Computed values

r2SCAN meta-GGA gives the (130) surface of LaCu4Si2 [Cmmm] a surface energy of 1.28 J/m^2.
r2SCAN+rVV10 predicts that the (201) facet of La2Cu2Al [P4/mbm] has a surface energy of 1.07 J/m^2.
r2SCAN meta-GGA gives the (101) facet of behierite (tantalum borate) (remark: with the H2O split) an adsorption energy E_ads of H2O on a surface metal or metalloid cation of -0.84 eV and an adsorption energy difference (H2O minus NH3) at a metal or metalloid cation site of -0.02 eV.
HSE06 hybrid DFT gives orthorhombic yttrium indium oxide a theoretical minimum direct energy gap of 4.28 eV and a theoretical band-gap energy (incl. SOC) of 4.28 eV. In the lab, YInO3 (P63cm) shows a band gap of 3.8 eV (powder, diffuse reflectance edge).
r2SCAN meta-GGA gives Gd3In [Pm-3m] an average vacancy-set energy of 1.72 eV.
r2SCAN meta-GGA predicts that the (001) facet of SrRu2P2 [I4/mmm] has a H2O adsorption energy (r2SCAN) of -0.88 eV, a NH3 adsorption energy (r2SCAN) of -0.71 eV and an adsorption energy of H2O relative to that of NH3 at the r²SCAN level of -0.168 eV.
r2SCAN meta-GGA predicts that half-Heusler MgCuBi has a total magnetic moment per atom of 0.00 Bohr magnetons per atom.
r2SCAN+rVV10 gives ZrCoGa5 [P4/mmm] a mass per unit volume of 7.55 g/cm^3, a ΔE vs. competing phases of -21 meV atom⁻¹, a cohesive energy of 4.16 eV/atom and a density of states at the Fermi level of 0.31 per eV per atom.
r2SCAN+rVV10 predicts that Sc3SbTe3 [P21/m] has a formation energy of -1.31 eV/atom.
r2SCAN meta-GGA gives As2O3 [P21] an electronic part of the relative permittivity at the r²SCAN level of 3.71.
r2SCAN meta-GGA predicts that B1 lanthanum monoselenide has a cell volume per atom of 28.5 Å³/atom. In the lab, it shows a volume of 27.65 Å³/atom (diffraction).
r2SCAN meta-GGA gives the (111) facet of L12 HfIr3 a work function of 4.79 eV.
r2SCAN meta-GGA predicts that Ni2In-type dicobalt germanide (spin-paired calculation) has a formation energy of 0.13 eV/atom.
r2SCAN meta-GGA gives MnIr2 [Immm] a cell volume per atom of 13.8 Å³/atom.
r2SCAN meta-GGA gives the (103) surface of YNi2Si2 [I4/mmm] (remark: on (103), with the saddle 0.01 eV below the gas) an Ea(H2(g) dissociative adsorption, r2SCAN) of 0 eV.
r2SCAN meta-GGA gives the (130) facet of BaDyCuTe3 [Cmcm] (remark: 4f levels left out) an ionization potential (IP) of 4.22 eV.
r2SCAN meta-GGA predicts that the (011) surface of NiPdSi2 [P21/m] (slab: large) has a r2SCAN-calculated hydrogen adsorption energy ΔE_H of -0.74 eV, a r2SCAN-calculated sulfur adsorption energy ΔE_S of -1.044 eV and an E_ads(H) − E_ads(S) (r2SCAN) of 0.30 eV.
r2SCAN+U gives NiMnF6 [R-3] a maximum local magnetic moment of 2.56 μ_B, a saturation magnetization of 0.64 T and an energy gain of the FM state over the most stable alternative spin configuration of 5 meV per magnetic atom. In the lab, it shows a saturation moment per atom of 0.569 μB (LiSbF6 type, 4.2 K, magnetization vs 1/H).
r2SCAN meta-GGA gives GaAsO4 [Cmmm] a mass per unit volume of 6.06 g/cm^3, a ΔE vs. competing phases of 34 meV atom⁻¹ and a cohesive energy of 4.46 eV/atom. In experiments on GaAsO4 (hexagonal, P3121), the density is 4.2 g/cm³.
r2SCAN meta-GGA predicts that the (130) facet of Sr3Ni4Cu2P6 [Immm] (spin-paired calculation) has a surface energy of 0.72 J/m^2.
r2SCANh gives YAl7Te16O44 [P1] a cell volume per atom of 14.8 Å³/atom.
r2SCAN+rVV10 predicts that Ba8Ag7PbTe8F8 [I-4m2] has a theoretical band gap Eg of 0.00 eV.
r2SCAN meta-GGA predicts that Rb2Ti4O9 [C2/m] has a formation energy of -3.12 eV/atom.
r2SCAN+rVV10 predicts that the (100) facet of L12 NbZn3 has a surface energy of 2.28 J/m^2.
r2SCAN meta-GGA predicts that BaCaNb4N8 [P-31m] has a theoretical band gap Eg of 2.61 eV.
RPBE predicts that the (001) facet of Ag4TeS5 [I4/m] has an adsorption energy of atomic oxygen at the GGA-RPBE level of 1.509 eV, an E_ads of OOH (RPBE) of 4.04 eV and a RPBE adsorption energy of O relative to that of OOH of -2.53 eV.
r2SCAN meta-GGA predicts that the (001) facet of Pd6CuSn2 [P42/mnm] has a work function of 4.67 eV.
r2SCAN meta-GGA predicts that thallium calcium bromide (TlCaBr3) [Cmcm] has a formation energy of -1.81 eV/atom.
r2SCAN meta-GGA gives Ba3FeN3 [P63/m] a maximum local magnetic moment of 1.56 μ_B, a saturation magnetization of 0.00 T and an energy gain of the FM state over the most stable alternative spin configuration of -53 meV per magnetic atom.
r2SCAN meta-GGA gives the (100) facet of Sc2Ni2In [P4/mbm] (spin-paired calculation) a work function of 3.37 eV.
r2SCAN meta-GGA gives the (0001) facet of Tb2Ag2Zn15 [R-3m] (remark: on the TbZn3 side of (0001), next to Tb and Zn) an E_ads(dissociated CH4, adjacent fragments, r2SCAN) of -0.03 eV.
r2SCAN+rVV10 gives YZr4N6 [Cmcm] a formation energy of -1.99 eV/atom.